DFT results

formula, space group, system, experiment, functional, remark, result
ordered Cd0.5Zn0.5SiO3, No. 146, -, -, PW91, doubtful: it includes the strain energy of another functional's geometry, enthalpy of formation -2.0 eV/atom
Hf3SnO8, No. 121, -, -, AM05, -, calculated smallest direct gap 3.658 eV
Sc2TaVO8, I-4, +3% biaxial strain in the (001) plane, -, r²SCAN+rVV10, -, calculated E_gap 2.8 eV
hcp cobalt, No. 194, (0001) in-plane biaxial strain of +1%, unstrained Co (P63/mmc): volume = 11.08 Å³/atom (diffraction), MEAM (force field), -, volume 11 Å³/atom
W2CrReO12, No. 44, -, -, PET-OMat-S (machine-learned potential), without LO-TO splitting, top zone-centre optical mode 1000 cm^-1
ordered Sn0.5Ge0.5S, No. 31, +3.6% [001]/[100] shear strain, -, rev-vdW-DF2, -, calculated E_gap 0.7 eV
4H-silicon carbide, -, (0001) in-plane biaxial strain of +2.4%, "unstrained SiC (4H, P63mc): band gap = 3.2 eV (scanning tunnelling spectroscopy)", PBE0@PBE, -, calculated E_gap 3.7 eV
ordered In0.5Ga0.5Se0.75Te0.25, No. 156, +3.6% [11-20]/[0001] shear strain, -, PBE+D3(BJ), -, mean nearest-neighbour distance 2.604 Å; shortest Te–neighbor distance in the first coordination shell 2.790 Å; longest center-to-vertex distance in the Te coordination polyhedron 2.794 Å
Ca3AsN, Pm-3m, -, -, PBEsol, -, Hill-averaged shear modulus GH 55.52 GPa; Young's modulus E in the Hill approximation 129.9 GPa; elastic stiffness coefficient c11 151.8 GPa; elastic stiffness coefficient c12 22.32 GPa; elastic stiffness coefficient c44 50.11 GPa
IrNi3, No. 166, -, -, LDA, doubtful: it includes the strain energy of another functional's geometry, enthalpy of formation 0.1 eV/atom
1T-HfS2, P-3m1, -, -, rSCAN, -, calculated smallest direct gap 2.128 eV
Tl2SnPbI6, P4/m, -, -, optB88-vdW, -, hole effective mass (harmonic mean over directions) 0.207 m₀
HfSSe, -, "sheet, uniaxial ε = +0.8% along the shortest lattice translation", -, r2SCAN, doubtful, electron affinity 4.9 eV
orthorhombic indium monosulfide, No. 58, P21/c before relaxation, "band gap = 2.11 eV (orthorhombic, single crystal, 10 K, optical absorption)", HSE06@PBE, -, calculated E_gap 1.5 eV
InB3Sb4, Pmm2, -, -, PET-OMAD-S (machine-learned potential), -, enthalpy of formation 0.4 eV/atom
ordered Ta0.5Nb0.5P, No. 7, (001) in-plane biaxial strain of +2%, -, PBEsol, -, volume 16 Å³/atom
Zn2SSe, P4/nmm, -, -, PBEsol, -, volume 17 Å³/atom
gamma′-tetracobalt nitride, -, spin-restricted, -, PBE, -, density of states N(E) averaged over approximately EF ± 0.4 eV 2.212 states/eV per atom
γ-gallium(II) selenide, -, (0001) in-plane biaxial strain of +1%, "unstrained GaSe (γ, R3m): highest zone-centre phonon = 307.4 cm⁻¹ (single crystal, 298 K, A1 mode, Raman scattering)", SevenNet-0+D3(BJ) (machine-learned potential), without LO-TO splitting, top zone-centre optical mode 281 cm^-1
zirconium oxide, No. 137, uniaxially strained by -2.4% along [001], "unstrained ZrO2 (tetragonal, P42/nmc): band gap = 5.8 eV", HSE06@PBE, -, calculated E_gap 5.8 eV
SbFeO3, No. 160, uniaxially strained by +0.75% along [0001], -, r²SCAN+rVV10, -, hole effective mass (harmonic mean over directions) 1.404 m₀; highest spin magnetic moment among all atomic sites 3.977 μB
Pb2TiSnO6, No. 123, under an applied pressure of 6 GPa, -, PBEsol, -, calculated E_gap 1.8 eV
Au2ZnHfS4, No. 121, -, -, BLYP, -, electron effective mass m* 0.44 m₀
ordered Ba0.5Sr0.5TiO3, No. 38, (001) in-plane biaxial strain of -1.2%, -, rigid-ion Morse (force field), doubtful, elastic strain energy 4.025 meV per atom; average in-plane stress (σxx + σyy)/2 (tensile > 0) -4.396 GPa